Simulation summary

| Formula | Symmetry | Case | Method | Remark | Result | experiment |
|---|---|---|---|---|---|---|
| rhombohedral Br6PbSrTl2 | R3, No. 146 | - | r2SCAN | - | total (electronic + ionic) dielectric constant 11.4 | - |
| Cu2WBr6 | R-3 | - | LDA | doubtful: a missing or small moment may come from starting with too little spin, or none | net magnetization 0.00 μ_B/atom | - |
| hexagonal LaN | P6_3/mmc, No. 194 | - | r2SCAN | - | cell volume per atom 21.5 Å³/atom | LaN (Fm-3m): volume 18.62 Å³/atom (diffraction) |
| orthorhombic Br4Cu2KTl | I222, No. 23 | - | HSE06 | - | speed of sound (shear waves, polycrystal) 0.979 km s⁻¹; Debye temperature from elastic wave velocities 101.9 K | - |
| V2Mn3Al | Cmmm | - | PBEsol | doubtful | net magnetization 0.31 μ_B/atom | - |
| tetragonal Br6InSeTl | I-4, No. 82 | - | AM05 | doubtful: it includes the strain energy of another functional's geometry | ΔHf -0.47 eV atom⁻¹ | - |
| rhombohedral Au3Sc4Tl | R-3m, No. 166 | at 3 GPa | PBEsol | - | theoretical band gap 0.00 eV | - |
| monoclinic As2In5PSb2 | C2/m, No. 12 | +4.5% shear strain between [001] and [010] | r2SCAN | - | lowest Γ-point phonon frequency excluding acoustic modes (imaginary reported as negative) 29.49 1/cm | - |
| tetragonal PtS | P4_2/mmc, No. 131 | - | HSEsol | - | cell volume per atom 18.2 Å³/atom | volume 18.36 Å³/atom (diffraction) |
| tetragonal LiNaO4SiSr | I-4, No. 82 | -2% biaxial strain in the (001) plane | vdW-DF2 | - | theoretical direct band gap 4.739 eV | - |
| rhombohedral AsAuCa2 | R3m, No. 160 | on the lattice of Ba2AuAs | r2SCAN | doubtful: two programs disagree under PBEsol | average distance from the Ca site to its 6 nearest neighbors 3.295 Å | - |
| orthorhombic AsLaNi2Sb | Cmcm, No. 63 | - | PBEsol | - | density ρ 8.203 g/cm3; mean NN distance 2.539 Å; a 6.083 Å; unit-cell edge length b 10.15 Å; cell length c 5.941 Å; average distance from the Ni site to its 8 nearest neighbors 2.681 Å | - |
| hexagonal N2ScTa | P6_3/mmc, No. 194 | - | LDA | - | electronic density of states near the Fermi level (within about 0.2 eV) 0.025 states/eV per atom | - |
| orthorhombic La2TiY | Pmmm, No. 47 | - | AM05 | - | electronic density of states near the Fermi level (within about 0.2 eV) 1.429 states/eV per atom; Fermi-surface average of vF 2.911 10⁵ m/s | - |
| 2H-SiC | P63mc | +2.4% biaxial strain in the (11-20) plane, other dimensions held | HSE06 | - | theoretical band gap 3.20 eV | unstrained SiC (2H, P63mc): band gap 3.2 eV |
| orthorhombic F2InTl | Imma, No. 74 | - | r2SCAN+rVV10+SOC | - | electron band mass 0.36 m_0 | - |
| TaMo2 | Cmcm | - | HISS | - | cell volume per atom 16.1 Å³/atom | - |
| cubic CoMnTe | F-43m, No. 216 | +3% uniaxial strain along [111] | PBEsol | - | net magnetization 1.33 μ_B/atom | - |
| monoclinic GeSi3V2W2 | Pm, No. 6 | - | r2SCAN+SOC | - | electronic density of states near the Fermi level (within about 0.2 eV) 0.548 states/eV per atom | - |
| beta-Ga2O3 | C2/m, No. 12 | +1% uniaxial strain along [010] | r2SCAN | - | distance from oxygen to the furthest atom in its first coordination sphere 2.089 Å; mean strain normal to the load axis -0.273 % | - |
| GaBAs2 | P-4m2 | at 6 GPa | AM05 | - | cell volume per atom 16.9 Å³/atom | - |
| Ca3S2Se | P-3m1 | - | PBEsol | - | single-crystal elastic constant C13 37.28 GPa; single-crystal elastic constant C33 100.3 GPa; single-crystal elastic constant C44 47.18 GPa; polycrystalline Poisson's ratio ν (Hill average) 0.224; longitudinal sound speed in the polycrystalline material 5.952 km s⁻¹; speed of sound (shear waves, polycrystal) 3.550 km s⁻¹ | - |
| T′-La2O4Pd | I4/mmm, No. 139 | on the lattice of La2CuO4 | r2SCAN | without LO-TO splitting | ω_max(Γ) 611 1/cm | - |
| trigonal Al2BGaP4 | P3m1, No. 156 | +0.5% biaxial strain in the (0001) plane | SevenNet-0+D3(BJ) (machine-learned potential) | - | cell volume per atom 17.9 Å³/atom | - |
| orthorhombic TaVW2 | Imm2, No. 44 | - | rev-vdW-DF2 | - | theoretical band gap 0.00 eV | - |
| tetragonal Ge2MgPtSr | I-4m2, No. 119 | +2.25% biaxial strain in the (001) plane | r2SCAN | - | a 4.387 Å; cell length c 10.94 Å; density ρ 7.133 g/cm3; mean NN distance 2.744 Å; smallest first-neighbour distance of platinum 2.636 Å; distance from platinum to the furthest atom in its first coordination sphere 2.636 Å | - |
| tetragonal WZr4 | I4/m, No. 87 | - | r2SCAN | - | cell volume per atom 21.6 Å³/atom | - |
| Li2HfI6 | P-31m | - | HSE06+D3 | - | density ρ 5.007 g/cm3; mean NN distance 2.864 Å; a 7.208 Å; cell length c 7.029 Å; average distance from the I site to its 3 nearest neighbors 2.918 Å | - |
| tetragonal K2O2Zn | I4/mmm, No. 139 | - | HSE06 | - | theoretical band gap 3.49 eV | - |
| Mg4SnSSe4 | R3m | - | r2SCAN | - | lowest Γ-point phonon frequency excluding acoustic modes (imaginary reported as negative) 47.51 1/cm | - |
| trigonal C5Mo2Si2Ti | P3m1, No. 156 | - | PBEsol | - | bulk modulus B0 216 GPa | - |
| trigonal MgPb2S3 | P-3m1, No. 164 | - | HSE06 | without LO-TO splitting | ω_max(Γ) 287 1/cm | - |